Calculated properties

trigonal LaAgCdP2 (P3m1)
functional: HSE06
theoretical lowest direct bandgap: 1.51 eV

orthorhombic RbTi2O2F5 (Pmm2)
functional: HSE06
theoretical lowest direct bandgap: 5.25 eV

tetragonal zinc gallium telluride (P-42m)
functional: HSE06
theoretical lowest direct bandgap: 1.43 eV
experiment: ZnGa2Te4 (defect chalcopyrite, I-4): band gap 1.35 eV (298 K, structure uncertain)

SrIBr (Pnma)
functional: HSE06
theoretical lowest direct bandgap: 4.57 eV
theoretical E_gap with SO coupling: 4.30 eV
experiment: optical gap 5.7 eV (78 K)